Calculated properties

Q: What does SG4 give for WP2 [C2/m] (+1.5% uniaxial strain along [100])?
A: The density of states within about 0.2 eV of the Fermi energy is 0.288 states/eV per atom, the strain energy Es is 4.083 meV per atom and the uniaxial stress (+ tensile, − compressive) is 5.963 GPa.

Q: What does SevenNet-l3i5 (machine-learned potential) give for ordered LiMgIn0.5Ga0.5O3 [C2, #5]?
A: The bulk elastic modulus is 133 GPa.

Task: estimate the DFT (r2SCAN) result for MgRuPdIn [F-43m, #216].
Answer: cell volume per atom 16.0 Å³/atom

Q: What does hybrid DFT (HSE06) give for In4Al2PSb5 [P3m1, #156] (+3% biaxial strain in the (0001) plane)?
A: The strain energy Es is 17.80 meV per atom and the avg. in-plane stress (+ = tension) is 2.893 GPa.

Q: What does TPSS give for LiSr2NSe [P4/mmm, #123] (remark: doubtful: the gap is so narrow that the bands may be inverted)?
A: The electron effective mass m* is 0.18 m_e.

Measurements on InGaO3 (P63/mmc) find a volume of 11.42 Å³/atom (diffraction).
Task: estimate the CHGNet 0.3.0 (machine-learned potential) result for InGaO3 II.
Answer: cell volume per atom 12.0 Å³/atom

Task: estimate the MACE-MPA-0 (machine-learned potential) result for CdMg3ZnS2Te3 [Cm] (-1.6% biaxial strain in the (001) plane).
Answer: cell volume per atom 28.9 Å³/atom

Q: What does DFT (r2SCAN) give for CsC8 (caesium graphite) [P6/mmm, #191]?
A: The calculated density is 2.958 g/cm³, the mean nearest-neighbour distance is 1.641 Å, the cell parameter a is 4.949 Å, the cell length c is 6.061 Å and the avg. NN distance at the Cs site (12 neighbors) is 3.350 Å.